orthorhombic yttrium iridium selenide (Y₄IrSe₃) (Cmmm) was studied in r2SCAN+rVV10, where its maximum atomic magnetic moment μ_max equals 0.11 Bohr magnetons, its J_s equals 0.00 T, its abs(P(E_F)) equals 0.00 % and its energetic preference for ferromagnetism over the lowest-lying alternative ordering equals -5 meV per magnetic atom.
Within r2SCAN+rVV10, tetragonal titanium copper antimonide (Ti₂CuSb₃) (P4̄m2) (remark: the magnetic order is undecided) is found to have a maximum atomic magnetic moment μ_max of 0.18 Bohr magnetons, a J_s of 0.05 T and an abs(P(E_F)) of 13 %.
Within r²SCAN, ZrCo4Ga3 (R-3m) is found to have a maximum atomic magnetic moment μ_max of 1.06 Bohr magnetons, a J_s of 0.00 T, an abs(P(E_F)) of 0.00 % and an energetic preference for ferromagnetism over the lowest-lying alternative ordering of -38 meV per magnetic atom.
Within r²SCAN, YC (C2/m) (remark: the magnetic order is undecided) is found to have a maximum atomic magnetic moment μ_max of 0.06 Bohr magnetons, a J_s of 0.06 T and an abs(P(E_F)) of 2 %.
orthorhombic yttrium cobalt gallium carbide (YCo₂GaC) (Cmcm) was studied in r²SCAN, where its maximum atomic magnetic moment μ_max equals 0.61 Bohr magnetons, its J_s equals 0.00 T, its abs(P(E_F)) equals 0.00 % and its energetic preference for ferromagnetism over the lowest-lying alternative ordering equals -6 meV per magnetic atom.
cubic titanium cobalt boride (Ti₃Co₂₀B₆) (Fm3̄m) was studied in PBEsol, where its maximum atomic magnetic moment μ_max equals 1.02 Bohr magnetons, its J_s equals 0.62 T, its abs(P(E_F)) equals 62 % and its energetic preference for ferromagnetism over the lowest-lying alternative ordering equals 26 meV per magnetic atom. In the lab, Ti3Co20B6 (phase not stated) shows a saturation moment per atom of 0.469 μB (4.2 K, at 1.8 T).
rhombohedral intermetallic MnFe₆Ga₆ (R3̄m) was studied in r²SCAN (remark: the magnetic order is undecided), where its maximum atomic magnetic moment μ_max equals 3.45 Bohr magnetons, its J_s equals 1.21 T, its abs(P(E_F)) equals 51 % and its energetic preference for ferromagnetism over the lowest-lying alternative ordering equals 2 meV per magnetic atom.
Within r²SCAN, orthorhombic strontium gadolinium beryllium oxide (SrGd₂BeO₅) (Pnma) (remark: the magnetic order is undecided) is found to have a maximum atomic magnetic moment μ_max of 6.88 Bohr magnetons, a J_s of 0.00 T and an energetic preference for ferromagnetism over the lowest-lying alternative ordering of -2 meV per magnetic atom.
triclinic AgLu₈Ge₃O₂₀ (P1) was studied in r²SCAN (remark: the magnetic order is undecided), where its maximum atomic magnetic moment μ_max equals 0.61 Bohr magnetons and its J_s equals 0.00 T.
cubic magnesium mercury ruthenium sulfide (Mg₃Hg₁₂RuS₁₆) (I4̄3m) was studied in r2SCANh, where its maximum atomic magnetic moment μ_max equals 2.54 Bohr magnetons and its J_s equals 0.06 T.
orthorhombic cerium nickel carbide (CeNiC₂) (Amm2) was studied in r²SCAN (remark: the magnetic order is undecided), where its maximum atomic magnetic moment μ_max equals 0.76 Bohr magnetons, its J_s equals 0.00 T and its abs(P(E_F)) equals 0.00 %.
Mn3TeO6 (R-3) was studied in r2SCAN+U, where its maximum atomic magnetic moment μ_max equals 4.19 Bohr magnetons, its J_s equals 0.00 T and its energetic preference for ferromagnetism over the lowest-lying alternative ordering equals -15 meV per magnetic atom.
Within r2SCAN+rVV10, In24MoAs7Te24 (Cm) (remark: the magnetic order is undecided) is found to have a maximum atomic magnetic moment μ_max of 0.83 Bohr magnetons, a J_s of 0.01 T and an energetic preference for ferromagnetism over the lowest-lying alternative ordering of 0.0 meV per magnetic atom.
rhombohedral aluminum niobium oxide (Al₃₁NbO₄₈) (R3) was studied in r²SCAN (remark: the magnetic order is undecided), where its maximum atomic magnetic moment μ_max equals 0.93 Bohr magnetons, its J_s equals 0.03 T and its energetic preference for ferromagnetism over the lowest-lying alternative ordering equals 0.0 meV per magnetic atom.
CuTi8O10(O2)(SO4)7 (P1) was studied in r²SCAN, where its maximum atomic magnetic moment μ_max equals 0.79 Bohr magnetons, its J_s equals 0.02 T and its energetic preference for ferromagnetism over the lowest-lying alternative ordering equals 1425 meV per magnetic atom.
Within r²SCAN, orthorhombic Mn₄SiP (Pnma) is found to have a maximum atomic magnetic moment μ_max of 3.20 Bohr magnetons, a J_s of 1.73 T, an abs(P(E_F)) of 63 % and an energetic preference for ferromagnetism over the lowest-lying alternative ordering of 23 meV per magnetic atom.
monoclinic Zn₁₆O₁₅N (Cm) was studied in B3LYP (remark: the magnetic order is undecided), where its maximum atomic magnetic moment μ_max equals 0.53 Bohr magnetons, its J_s equals 0.00 T and its energetic preference for ferromagnetism over the lowest-lying alternative ordering equals -1 meV per magnetic atom.
Within r²SCAN, orthorhombic cobalt thorium nitride (CoTh₂N₃) (Immm) is found to have a maximum atomic magnetic moment μ_max of 0.40 Bohr magnetons, a J_s of 0.00 T, an abs(P(E_F)) of 0.00 % and an energetic preference for ferromagnetism over the lowest-lying alternative ordering of -8 meV per magnetic atom.
Within r²SCAN, tetragonal titanium niobium carbide (TiNb₄C₄) (I4/m) (remark: the magnetic order is undecided) is found to have a maximum atomic magnetic moment μ_max of 0.15 Bohr magnetons, a J_s of 0.00 T, an abs(P(E_F)) of 0.00 % and an energetic preference for ferromagnetism over the lowest-lying alternative ordering of -2 meV per magnetic atom.
Within r2SCAN+rVV10, β-FeBiO₃ is found to have a maximum atomic magnetic moment μ_max of 3.81 Bohr magnetons, a J_s of 0.00 T and an energetic preference for ferromagnetism over the lowest-lying alternative ordering of -271 meV per magnetic atom. Measurements on FeBiO3 (rhombohedral perovskite) find a saturation magnetisation of 0.00616 T (weak ferromagnetism of antiferromagnet, polycrystalline film on glass). Measurements on FeBiO3 (R3c) find an ordered moment of 3.9 μB (for Fe, give or take 0.2, including the spin that spreads onto neighbouring oxygen, at 5 K, by inelastic neutron scattering, on a single crystal).
Within r²SCAN, monoclinic TcBi₂₃Te₂₄Se₂₄ (Cm) (remark: the magnetic order is undecided) is found to have a maximum atomic magnetic moment μ_max of 2.63 Bohr magnetons, a J_s of 0.02 T and an energetic preference for ferromagnetism over the lowest-lying alternative ordering of 0.0 meV per magnetic atom.
triclinic gallium aluminum chromium oxide (Ga₁₄AlCrO₂₄) (P1) was studied in r²SCAN (remark: the magnetic order is undecided), where its maximum atomic magnetic moment μ_max equals 2.41 Bohr magnetons, its J_s equals 0.08 T and its energetic preference for ferromagnetism over the lowest-lying alternative ordering equals 0.0 meV per magnetic atom.
double perovskite RhZnLa₂O₆ was studied in r²SCAN (remark: the magnetic order is undecided), where its maximum atomic magnetic moment μ_max equals 0.52 Bohr magnetons, its J_s equals 0.09 T and its energetic preference for ferromagnetism over the lowest-lying alternative ordering equals 1 meV per magnetic atom.
Within r2SCAN+U, double perovskite CuSr₂TeO₆ is found to have a maximum atomic magnetic moment μ_max of 0.73 Bohr magnetons, a J_s of 0.00 T and an energetic preference for ferromagnetism over the lowest-lying alternative ordering of -3 meV per magnetic atom. Experiment gives it an ordered moment of 0.69 μB (tetragonal double perovskite, powder, for Cu, 1.5 K, neutron diffraction).